Simulation summary

Crystal, Space group, System, Method, Remark, Volume [Å³ per atom], observed
SbS, P-3m1, -, r²SCAN+D3(BJ), -, 25.5, -
Sr3Zn2Sn2, Immm, -, r²SCAN, -, 31.0, -
alpha-Hf, -, -, LDA, -, 20.7, volume 22.35 Å³/atom (diffraction)
hcp Pd, -, -, GFN1-xTB (tight binding), -, 15.9, Pd (Fm-3m): volume 14.75 Å³/atom (diffraction)
C6F15P, R-3, at 1.5 GPa, r²SCAN+D3(BJ), -, 11.3, "C6F15P (R-3) at ambient pressure: volume 12.85 Å³/atom (100 K, diffraction)"
Ni5Al3, P3m1, -, HISS, doubtful: the cell isn't fully relaxed, 12.4, -
RbSbTe2, R3m, -, PBE0, -, 37.2, -
InF3, "R-3c, No. 167", -0.75% (0001) biaxial strain, optB88-vdW, -, 14.2, unstrained InF3 (R-3c): volume 15.19 Å³/atom (diffraction)
CaAuGa3, "I4mm, No. 107", -, PET-OMat-S (machine-learned potential), -, 20.6, -
BaYCu2Sn2, "P-3m1, No. 164", -, r²SCAN, -, 25.5, -
ordered Ge0.4Si0.6, "Imma, No. 74", -, r²SCAN, -, 21.1, -
Cr3C2, "Cmcm, No. 63", -, PBEsol, -, 8.7, Cr3C2 (Pnma): volume 8.98 Å³/atom (diffraction)